First-principles data

[MACE-MPA-0 (machine-learned potential)] SnGeSi3 [C2/m]: mean atomic volume = 23.6 Å3/atom
[PET-MAD-S 1.6 (machine-learned potential)] orthorhombic Cl5InNb [Imma, no. 74]: mean atomic volume = 33.1 Å3/atom
[r²SCAN] monoclinic AsCo4P3Se4 [Cm, no. 8]: mean atomic volume = 15.2 Å3/atom
[WC] cubic CrGa [Fd-3m, no. 227]: mean atomic volume = 13.1 Å3/atom [experiment: CrGa (R-3m): volume 13.78 Å³/atom (diffraction)]
[SevenNet-l3i5 (machine-learned potential)] monoclinic Cu2HgS2SeSiTe [Cm, no. 8], uniaxial [001] strain of +3%: mean atomic volume = 23.0 Å3/atom
[GGA-PBEsol] orthorhombic MoSiZr [Pnma, no. 62], biaxially strained by +1.5% in the (001) plane: mean atomic volume = 16.9 Å3/atom
[PET-OMAD-S+D3(BJ) (machine-learned potential)] orthorhombic Al8AsN7 [Fmm2, no. 42]: mean atomic volume = 11.4 Å3/atom
[GGA-PBEsol] rhombohedral AlCo3Ni3Ru [R3m, no. 160]: mean atomic volume = 11.2 Å3/atom
[r2SCAN+D3(BJ)-ATM] monoclinic C4H9NO4Se [Pc, no. 7], at 4.5 GPa: mean atomic volume = 8.2 Å3/atom
[r2SCAN+SOC] orthorhombic AgMg3Nb6 [Amm2, no. 38]: mean atomic volume = 18.9 Å3/atom
[MACE-MPA-0 (machine-learned potential)] orthorhombic Al2CdO4 [Imma, no. 74]: mean atomic volume = 10.9 Å3/atom
[PET-OMat-S (machine-learned potential)] FeNi9Zn2 [P4/mmm], -3% biaxial strain in the (001) plane: mean atomic volume = 10.9 Å3/atom
[HSE] Cs2La2TeSe3 [P3m1]: mean atomic volume = 37.9 Å3/atom
[PET-OMat-S (machine-learned potential)] cubic GaGe [F-43m, no. 216]: mean atomic volume = 24.6 Å3/atom
[SCAN0] Na2CdSnSSe3 [Cm]: mean atomic volume = 29.0 Å3/atom
[rev-vdW-DF2] In5Ga3Se8 [P3m1]: mean atomic volume = 28.1 Å3/atom
[GGA-PBEsol] Au2SnSb [Pmc21]: mean atomic volume = 21.8 Å3/atom
[r2SCAN+rVV10] monoclinic MoSe4Sn [C2/m, no. 12]: mean atomic volume = 24.6 Å3/atom
[r²SCAN] trigonal Au2InNi2Pd [P3m1, no. 156] (remark: doubtful: this method may have relaxed the cell to another structure than the given one): mean atomic volume = 15.2 Å3/atom
[r²SCAN] rhombohedral AlGa4InN6 [R3, no. 146], biaxially strained by +1% in the (11-20) plane: mean atomic volume = 12.0 Å3/atom
[GGA-PBEsol] keatite (O2Si): mean atomic volume = 14.3 Å3/atom [experiment: volume 13.34 Å³/atom (diffraction)]
[GGA-PBEsol] monoclinic AsHgIn [C2/m, no. 12], uniaxial [001] strain of +2.4%: mean atomic volume = 23.6 Å3/atom
[GGA-PBEsol] VCuIn2 [P4/mmm]: mean atomic volume = 16.5 Å3/atom
[PET-OMAD-S (machine-learned potential)] monoclinic As2Mo [C2/m, no. 12]: mean atomic volume = 16.5 Å3/atom [experiment: As2Mo (C2): volume 16.77 Å³/atom (diffraction)]